Calculations on Mn₃CrO₆ (Ibca) with r2SCAN+U yield a mean atomic volume of 10 A^3/atom.
With HSE06 with spin-orbit coupling, we obtain for CuGaSiSe₄ (I4̄) a difference between the direct and fundamental band gaps (HSE06+SOC) of 0.00 eV and a HSE06 energy gap without minus with spin-orbit interaction of 0.10 eV.
Calculations on KFeI₄ (P1̄) with r2SCAN+rVV10 yield a net spin moment of 0.0 Bohr magnetons per atom.
Experimentally, MgB4 (Pnma) has a formation enthalpy of -105.1 kJ/mol (298 K). With r²SCAN, we obtain for MgB₄ (magnesium tetraboride) (Imma) a heat of formation of 0.2 eV/atom.
Calculations on BeHF (Cmc2₁) with r2SCAN+rVV10 yield a D_calc of 1.85 g/cm^3, a decomposition energy (negative if stable) of 72 meV per atom and an E_coh per atom of 4.11 eV/atom.
Calculations on KCuNiO₃ (P4₁22) with r²SCAN yield a maximum atomic magnetic moment μ_max of 0.69 μB, a volume magnetization μ0M of 0.00 T and a lowest energy among non-FM spin configurations, referenced to FM of -10 meV per magnetic atom.
With HSE06, we obtain for CdCN₂ (cadmium cyanamide) (R3̄m) a calculated band-gap energy of 3.6 eV.
With r²SCAN, we obtain for LuOsB4 (Cmmm) (no spin) a rigidity modulus of 194 GPa and a Young's modulus (Y) of 464 GPa.
Calculations on NiF₃ (nickel trifluoride) (R3̄) with r2SCAN+U yield a mean atomic volume of 11 A^3/atom.
Calculations on Mn₃AgC (Pm3̄m) with r²SCAN yield a lowest energy among non-FM spin configurations, referenced to FM of -32 meV per magnetic atom.
With r2SCAN+U, we obtain for Fe2VO4 (P21) a heat of formation of -1.9 eV/atom.
In the lab, Sm3Pt7Sb4 (C2/m) shows a volume of 20.12 Å³/atom (diffraction). With r²SCAN, we obtain for Sm3Pt7Sb4 (C2/m) a mean atomic volume of 21 A^3/atom.
With HSEsol, we obtain for InAlSb₂ (I4̄2d) a heat of formation of -0.2 eV/atom.
With r2SCAN+U+rVV10, we obtain for TiMoI₂Cl₄ (C2) a calculated band-gap energy of 1.7 eV.
With r²SCAN, we obtain for PrMg₅Pt₄ (Amm2) (remark: 4f moments left out) a net spin moment of 0.0 Bohr magnetons per atom.
Calculations on Li₃Co₄O₇ (Cm) with r2SCAN+U yield a heat of formation of -1.6 eV/atom.
With r²SCAN, we obtain for CuZnGaS₃ (C222) a mean atomic volume of 19 A^3/atom.
With r²SCAN, we obtain for Cs₂AgHgF₆ (I4/mmm) a maximum atomic magnetic moment μ_max of 0.52 μB, a volume magnetization μ0M of 0.00 T and a lowest energy among non-FM spin configurations, referenced to FM of -4 meV per magnetic atom.
Calculations on AgBiSn₂Se₄ (R3m) with HSEsol yield a mean atomic volume of 25 A^3/atom.
In the lab, NaMnF4 (P21/c) shows a volume of 12.78 Å³/atom (diffraction). With r2SCAN+U+rVV10, we obtain for NaMnF₄ (C2/c) a mean atomic volume of 12 A^3/atom.
Calculations on ZnFeF4 (Cmmm) with r2SCAN+U yield a calculated band-gap energy of 2.2 eV.
Calculations on KNaHgTe₂ (I4̄m2) with r²SCAN yield a mean atomic volume of 34 A^3/atom.
With HSE06 under pressure (with r2SCAN+rVV10's cells and pressures), we obtain for Rb₅S₂Cl (P2₁/c) a derivative of the minimum direct HSE06 bandgap with respect to ln V of -1.61 eV.
Calculations on Mn₂NCl (Pna2₁) with PBE yield a heat of formation of -0.4 eV/atom.